First-principles data

Q: What does r²SCAN give for rhombohedral V3Sb2 (vanadium antimonide) (No. 166)?
A: The volume per atom is 17.8 A^3/atom.

In the lab, CO2 (Pa-3) shows a volume of 14.82 Å³/atom (150 K, diffraction).
Q: What does MACE-MPA-0 (machine-learned potential) give for alpha-cristobalite-like carbon dioxide?
A: The volume per atom is 8.0 A^3/atom.

Task: estimate the GGA-PBEsol result for tetragonal HfTi2N3 (hafnium titanium nitride) (No. 139).
Answer: volume per atom 10.1 A^3/atom

Task: estimate the PET-MAD-S 1.6 (machine-learned potential) result for cubic NaTlGeF6 (No. 216).
Answer: volume per atom 15.7 A^3/atom

Q: What does PET-OMat-S (machine-learned potential) give for NbVN2 (P-6)?
A: The volume per atom is 10.7 A^3/atom.

Task: estimate the GGA-PBEsol result for rhombohedral In2GaAlN4 (indium gallium aluminum nitride) (No. 160).
Answer: volume per atom 13.1 A^3/atom

Task: estimate the PET-OMat-S (machine-learned potential) result for NiPt (R-3m).
Answer: volume per atom 13.5 A^3/atom

Task: estimate the Stillinger-Weber (force field) result for monoclinic ZnHgTe2 (zinc mercury telluride) (No. 8).
Answer: volume per atom 30.9 A^3/atom

Experimentally, VP (P63/mmc) has a volume of 13.62 Å³/atom (diffraction).
Task: estimate the MACE-MPA-0 (machine-learned potential) result for NiAs-type vanadium monophosphide.
Answer: volume per atom 13.2 A^3/atom

Q: What does PBEsol+D3(BJ)+U give for Be3ZnSTeSe2 (Cm)?
A: The volume per atom is 18.1 A^3/atom.

Experiment gives NbCrN (P4/nmm) a volume of 11.36 Å³/atom (diffraction).
Q: What does GGA-PBE give for tetragonal NbCrN (niobium chromium nitride) (No. 129)?
A: The volume per atom is 11.2 A^3/atom.

Experimentally, LiBeAs (P4/nmm) has a volume of 14.57 Å³/atom (diffraction).
Q: What does vdW-DF-C09 give for tetragonal LiBeAs (lithium beryllium arsenide) (No. 129) (remark: doubtful: the cell isn't fully relaxed)?
A: The volume per atom is 14.4 A^3/atom.

Task: estimate the SevenNet-l3i5 (machine-learned potential) result for monoclinic PdNiTe4 (palladium nickel telluride) (No. 12).
Answer: volume per atom 24.2 A^3/atom

Q: What does SCAN give for cubic lead nickel tungstate (No. 225)?
A: The volume per atom is 12.3 A^3/atom.

Task: estimate the GGA-PBE result for cubic Ag4BrCl3 (No. 221).
Answer: volume per atom 22.8 A^3/atom

Task: estimate the PET-OMat-S (machine-learned potential) result for NiCu4 (C2/m).
Answer: volume per atom 11.5 A^3/atom